- Sn₃TeSe₈ (R3̄m): r2SCAN+rVV10 DOS within ~0.4 eV of EF 0.120 states/eV per atom
- CuSr₂O₂Br (R3̄m): PBEsol volume 21.8 Å³/atom [expt.: volume = 22.21 Å³/atom (diffraction)]
- NiPd₄ (I4/mmm), uniaxially strained by +1% along [110]: HSE06 DOS within ~0.2 eV of EF 0.482 states/eV per atom, near-EF spin polarization -60.12 %, maximum spin magnetic moment on a single atom 1.370 μB, E_strained − E_unstrained 0.395 meV/atom, uniaxial stress (tension positive) 0.852 GPa
- InAlB2N4 (Pm): LDA formation enthalpy -0.86 eV/atom